Computed values

crystal; symmetry; method; remark; result; expt.
Pb2GaNbO6; P4/mmm; MACE-MPA-0 (machine-learned potential); -; "shear modulus (Hill average) 73.53 GPa; Young's modulus (Hill average) 191.3 GPa; elastic constant C11 280.0 GPa; elastic constant C12 104.0 GPa; elastic constant C13 110.6 GPa; elastic constant C33 235.9 GPa"; -
IrNi3Si4; Pm; GFN1-xTB (tight binding); doubtful: it relaxed to a cell whose proportions differ from the given one's by over 8%; "shear modulus (Hill average) 41.40 GPa; Young's modulus (Hill average) 110.5 GPa; Poisson's ratio (Hill average) 0.334; longitudinal speed of sound in a polycrystal 4.868 km/s; transverse speed of sound in a polycrystal 2.430 km/s; elastic Debye temperature 334.9 K"; -
Ca2BiCl; P3m1; GGA-PBEsol; -; "shear modulus (Hill average) 8.63 GPa; Young's modulus (Hill average) 23.45 GPa; elastic constant C11 42.38 GPa; elastic constant C12 20.52 GPa; elastic constant C13 19.31 GPa"; -
Al6P5As; Pmm2; GFN1-xTB (tight binding); -; "shear modulus (Hill average) 36.15 GPa; Young's modulus (Hill average) 92.48 GPa"; -
CsCl-type RhMg; Pm-3m; MACE-MPA-0 (machine-learned potential); -; "shear modulus (Hill average) 57.23 GPa; Young's modulus (Hill average) 145.7 GPa; elastic constant C11 162.8 GPa; elastic constant C12 78.61 GPa; elastic constant C44 70.28 GPa; Poisson's ratio (Hill average) 0.273"; -
Ta4HfNbC2N4; P3m1; MACE-MPA-0 (machine-learned potential); -; "shear modulus (Hill average) 120.0 GPa; Young's modulus (Hill average) 319.1 GPa; elastic constant C11 546.7 GPa; elastic constant C12 240.3 GPa; elastic constant C13 166.7 GPa; elastic constant C33 569.6 GPa"; -
ZnFeO2; P4/mmm; MACE-MPA-0 (machine-learned potential); -; "shear modulus (Hill average) 34.48 GPa; Young's modulus (Hill average) 96.21 GPa; elastic constant C11 220.2 GPa; elastic constant C12 119.8 GPa; elastic constant C13 136.8 GPa; elastic constant C33 161.5 GPa"; -
B2Al5P2As5; R3m; PET-MAD-S 1.6 (machine-learned potential); -; "shear modulus (Hill average) 52.34 GPa; Young's modulus (Hill average) 129.8 GPa; elastic constant C11 151.4 GPa; elastic constant C12 45.45 GPa; elastic constant C13 41.06 GPa; elastic constant C33 192.6 GPa"; -
TiAgAl; P3m1; GGA-PBE; doubtful; "shear modulus (Hill average) 34.00 GPa; Young's modulus (Hill average) 91.59 GPa; elastic constant C11 150.7 GPa; elastic constant C12 81.80 GPa; Poisson's ratio (Hill average) 0.347; longitudinal speed of sound in a polycrystal 4.931 km/s"; -
TiVMoN3; P3m1; PET-OMAD-S (machine-learned potential); -; "shear modulus (Hill average) 129.5 GPa; Young's modulus (Hill average) 339.4 GPa; elastic constant C11 472.9 GPa; elastic constant C12 178.6 GPa; elastic constant C13 237.9 GPa; elastic constant C33 439.4 GPa"; -
KIn2Ga; F-43m; GGA-PBEsol; -; "shear modulus (Hill average) 2.48 GPa; Young's modulus (Hill average) 7.25 GPa; elastic constant C11 39.24 GPa; elastic constant C12 25.63 GPa; elastic constant C44 1.06 GPa; Poisson's ratio (Hill average) 0.460"; -
CdZn3Se4; P-43m; Stillinger-Weber (force field); -; "shear modulus (Hill average) 30.60 GPa; Young's modulus (Hill average) 79.69 GPa; elastic constant C11 100.5 GPa; elastic constant C12 50.39 GPa; elastic constant C44 34.99 GPa"; -
GaAlAsSb; P3m1; MACE-MPA-0 (machine-learned potential); -; "shear modulus (Hill average) 27.79 GPa; Young's modulus (Hill average) 72.04 GPa; elastic constant C11 94.75 GPa; elastic constant C12 41.79 GPa; elastic constant C13 34.53 GPa; elastic constant C33 120.1 GPa"; -
GeSiO4; F-43m; r²SCAN; -; "shear modulus (Hill average) 43.80 GPa; Young's modulus (Hill average) 119.0 GPa; elastic constant C11 171.0 GPa; elastic constant C12 124.7 GPa; elastic constant C44 67.01 GPa"; -
HfTiF8; P2; PET-MAD-S 1.6+D3(BJ) (machine-learned potential); -; "shear modulus (Hill average) 10.16 GPa; Young's modulus (Hill average) 24.94 GPa"; -
Co; Fm-3m; SevenNet-0 (machine-learned potential); -; "shear modulus (Hill average) 56.42 GPa; Young's modulus (Hill average) 146.7 GPa; elastic constant C11 168.6 GPa; elastic constant C12 99.51 GPa; elastic constant C44 78.39 GPa; Poisson's ratio (Hill average) 0.300"; "Young's modulus 199.7 GPa (β (fcc), 298 K), C11 225 GPa (298 K), C12 160 GPa (298 K), C44 92 GPa (298 K), Poisson's ratio 0.337 (β (fcc), 298 K); Co (P63/mmc): shear modulus 76.8 GPa (single crystal, Voigt-Reuss average of measured single-crystal constants)"
rock salt BaSe; Fm-3m; GGA-PBEsol; -; "shear modulus (Hill average) 22.80 GPa; Young's modulus (Hill average) 57.55 GPa; elastic constant C11 93.41 GPa; elastic constant C12 13.75 GPa; elastic constant C44 15.41 GPa"; -
PtMn; P4/mmm; SevenNet-l3i5 (machine-learned potential); not the ground state; "shear modulus (Hill average) 49.99 GPa; Young's modulus (Hill average) 138.3 GPa; elastic constant C11 223.3 GPa; elastic constant C12 161.9 GPa; elastic constant C13 198.5 GPa; elastic constant C33 259.6 GPa"; -
CoIn2TiN4; P-6m2; PET-OMat-S (machine-learned potential); -; "shear modulus (Hill average) 31.84 GPa; Young's modulus (Hill average) 88.49 GPa; elastic constant C11 196.6 GPa; elastic constant C12 124.6 GPa; elastic constant C13 107.0 GPa; elastic constant C33 151.7 GPa"; -
Pt5Ni3Ge2Si6; Pm; PET-OMat-S (machine-learned potential); -; "shear modulus (Hill average) 58.30 GPa; Young's modulus (Hill average) 155.8 GPa"; -
CuAu-ordered InGaSb2; P-4m2; GGA-PBE; doubtful; "shear modulus (Hill average) 21.44 GPa; Young's modulus (Hill average) 54.63 GPa; elastic constant C11 69.46 GPa; elastic constant C12 21.25 GPa; elastic constant C13 29.48 GPa; elastic constant C33 62.79 GPa"; -
In4GaBi5; I-4m2; GGA-PBE; -; "shear modulus (Hill average) 13.17 GPa; Young's modulus (Hill average) 34.64 GPa; elastic constant C11 50.31 GPa; elastic constant C12 17.98 GPa; elastic constant C13 25.21 GPa; elastic constant C33 42.93 GPa"; -
Ba3Mg2HgB3O9F3; R3; SevenNet-0 (machine-learned potential); -; "shear modulus (Hill average) 18.91 GPa; Young's modulus (Hill average) 52.06 GPa; elastic constant C11 100.6 GPa; elastic constant C12 68.12 GPa; elastic constant C13 45.85 GPa; elastic constant C33 112.0 GPa"; -
Sc2InGaN4; Cmmm; GGA-PBE; -; "shear modulus (Hill average) 116.7 GPa; Young's modulus (Hill average) 287.3 GPa; Poisson's ratio (Hill average) 0.231; longitudinal speed of sound in a polycrystal 7.502 km/s; transverse speed of sound in a polycrystal 4.435 km/s"; -
Ag2PdSn; Pm; MACE-MPA-0 (machine-learned potential); -; "shear modulus (Hill average) 20.53 GPa; Young's modulus (Hill average) 56.64 GPa; Poisson's ratio (Hill average) 0.380; longitudinal speed of sound in a polycrystal 3.256 km/s; transverse speed of sound in a polycrystal 1.435 km/s; elastic Debye temperature 182.8 K"; -
PtNi4Cu5; P4/mmm; MACE-MPA-0 (machine-learned potential); -; "shear modulus (Hill average) 44.43 GPa; Young's modulus (Hill average) 122.2 GPa; elastic constant C11 169.9 GPa; elastic constant C12 161.7 GPa; elastic constant C13 157.2 GPa; elastic constant C33 174.4 GPa"; -
Sr2HfZrO6; P4/m; MACE-MPA-0 (machine-learned potential); -; "shear modulus (Hill average) 92.63 GPa; Young's modulus (Hill average) 230.3 GPa; elastic constant C11 238.4 GPa; elastic constant C12 86.85 GPa; elastic constant C13 92.97 GPa; elastic constant C33 341.0 GPa"; -
InBNAs; P-6m2; PBE+D3(BJ); doubtful; "shear modulus (Hill average) 29.92 GPa; Young's modulus (Hill average) 77.87 GPa; elastic constant C11 308.6 GPa; elastic constant C12 150.3 GPa; elastic constant C13 4.06 GPa; elastic constant C33 25.95 GPa"; -
Cd3Sc2O6; R3m; SevenNet-0 (machine-learned potential); -; "shear modulus (Hill average) 27.26 GPa; Young's modulus (Hill average) 76.04 GPa; elastic constant C11 164.9 GPa; elastic constant C12 111.5 GPa; elastic constant C13 86.28 GPa; elastic constant C33 183.3 GPa"; -
Co6CuAl; P4/mmm; MACE-MPA-0 (machine-learned potential); -; "shear modulus (Hill average) 69.32 GPa; Young's modulus (Hill average) 183.4 GPa; elastic constant C11 217.6 GPa; elastic constant C12 149.8 GPa; elastic constant C13 149.0 GPa; elastic constant C33 224.1 GPa"; -
W12Pt2AgAl; P2/m; MACE-MPA-0 (machine-learned potential); -; "shear modulus (Hill average) 93.41 GPa; Young's modulus (Hill average) 253.7 GPa; Poisson's ratio (Hill average) 0.358; longitudinal speed of sound in a polycrystal 4.838 km/s; transverse speed of sound in a polycrystal 2.275 km/s; elastic Debye temperature 304.4 K"; -
SnSi3C4; P3m1; GFN1-xTB (tight binding); -; "shear modulus (Hill average) 118.8 GPa; Young's modulus (Hill average) 297.1 GPa; elastic constant C11 394.8 GPa; elastic constant C12 128.6 GPa; elastic constant C13 80.74 GPa"; -